Simulation summary

NNaSr [#63] by r²SCAN -> ΔE_f 0.01 eV atom⁻¹
B2 PdCu [Pm-3m] by RPA@r²SCAN -> ΔE_f -0.16 eV atom⁻¹ [observed: formation enthalpy -25.3 kJ/mol]
CuGaPt2 [#139] by r²SCAN+SOC -> ΔE_f -0.49 eV atom⁻¹
Zr2Pt2S2Te5Se [Cm] by rVV10 -> ΔE_f -0.66 eV atom⁻¹
ordered In0.2Al0.8As0.4Sb0.6 [#8] by revTPSS (remark: doubtful: it includes the strain energy of another functional's geometry) -> ΔE_f -0.19 eV atom⁻¹
CoGaMg [#107] by HSE (remark: doubtful) -> ΔE_f -0.18 eV atom⁻¹
Cd2HgSeTe2 [#44] by optB88-vdW -> ΔE_f -0.32 eV atom⁻¹
lutetium tantalate (LuTaO4) [#88] by GAM (remark: doubtful: it includes the strain energy of another functional's geometry) -> ΔE_f -2.79 eV atom⁻¹
Ba2La2O2Se3 [C2/m] by DFT-LDA -> ΔE_f -2.64 eV atom⁻¹
Lu2ScCo3C6 [C2] by r²SCAN -> ΔE_f -0.43 eV atom⁻¹
BiF2SbSr2Zn2 [#99] by r²SCAN+rVV10+SOC -> ΔE_f -1.93 eV atom⁻¹
Cd3Hg2MgS3Te3 [#157] by GGA-PBEsol -> ΔE_f -0.44 eV atom⁻¹
NaO9Rb2Ta3 [#164] by MACE-MPA-0 (machine-learned potential) -> ΔE_f -2.74 eV atom⁻¹
GeReRhRu [#216] by vdW-DF2 -> ΔE_f 0.42 eV atom⁻¹
Bi2Fe2O7 [#12] by vdW-DF-cx -> ΔE_f -1.16 eV atom⁻¹
K2CdO2 [I4/mmm] by r²SCAN -> ΔE_f -1.25 eV atom⁻¹
ordered Mg0.125Cd0.875Te [#156] by HSE (remark: doubtful: it includes the strain energy of another functional's geometry) -> ΔE_f -0.65 eV atom⁻¹
CuNi2PdSc4 [#166] by MACE-MPA-0 (machine-learned potential) -> ΔE_f -0.54 eV atom⁻¹
MgNiPd2 [P4/mmm] by RPA@r²SCAN -> ΔE_f -0.40 eV atom⁻¹
Y3SnAs4 [Pm-3m] by HSE (remark: doubtful: it includes the strain energy of another functional's geometry) -> ΔE_f -1.32 eV atom⁻¹
CoSiV [#216] by GGA-PBEsol -> ΔE_f -0.60 eV atom⁻¹
Ba2CuZn [#160] by PET-OMat-S (machine-learned potential) -> ΔE_f -0.13 eV atom⁻¹
barium metaphosphate (BaP2O6) [#162] by r²SCAN+D4 -> ΔE_f -2.52 eV atom⁻¹
CaGePt [#194] by rev-vdW-DF2 (remark: doubtful: it includes the strain energy of another functional's geometry) -> ΔE_f -0.82 eV atom⁻¹
Ca2OTe [#129] by GGA-PBEsol (remark: doubtful: two programs disagree under PBEsol) -> ΔE_f -2.34 eV atom⁻¹
HgSnSTe [C2/m] by SevenNet-l3i5 (machine-learned potential) -> ΔE_f -0.17 eV atom⁻¹
YZr3N4 [Cmmm] by HSE (remark: doubtful: it includes the strain energy of another functional's geometry) -> ΔE_f -1.84 eV atom⁻¹
ordered Mg0.4Zn0.6S0.8Te0.2 [#160] by r²SCAN+rVV10+SOC -> ΔE_f -1.08 eV atom⁻¹
HfNSc [#187] by DFT-LDA -> ΔE_f -1.53 eV atom⁻¹
Ni4PdPt [#216] by PET-OMat-S (machine-learned potential) -> ΔE_f 0.03 eV atom⁻¹
Sc2Hf2O7 [C2/m] by GGA-PBEsol -> ΔE_f -3.43 eV atom⁻¹
S2Se4Sn2Zr [#156] by rVV10 -> ΔE_f -0.70 eV atom⁻¹